DFT results

infinite-layer LaNiO₂; HISS (remark: doubtful); bulk modulus B: 161 GPa
rhombohedral Cu1 F6 Rb1 (space group R-3); HSE06; bulk modulus B: 12 GPa
Sc4IrCu3 (space group P4/mmm); r2SCAN; bulk modulus B: 110 GPa
monoclinic B6 Cr1 Ta4 Zr1 (space group P2/m); r2SCAN; bulk modulus B: 238 GPa
Ta6PtAl (space group Pm-3); MACE-MPA-0 (machine-learned potential); bulk modulus B: 200 GPa
hexagonal As1 Hf6 Sn2 (space group P-62m); r2SCAN; bulk modulus B: 132 GPa
rhombohedral Bi1 In2 Te1 (space group R-3m); LDA; bulk modulus B: 55 GPa
monoclinic O3 Pb1 Ru1 (space group P2₁/m); MACE-MPA-0 (machine-learned potential) (remark: doubtful: it relaxed to a cell whose proportions differ from the given one's by over 8%); bulk modulus B: 76 GPa [experimental value: O3 Pb1 Ru1 (orthorhombic perovskite Pbnm, Pnma): bulk modulus = 189.8 GPa (powder, 300 K, synchrotron XRD in diamond anvil cell)]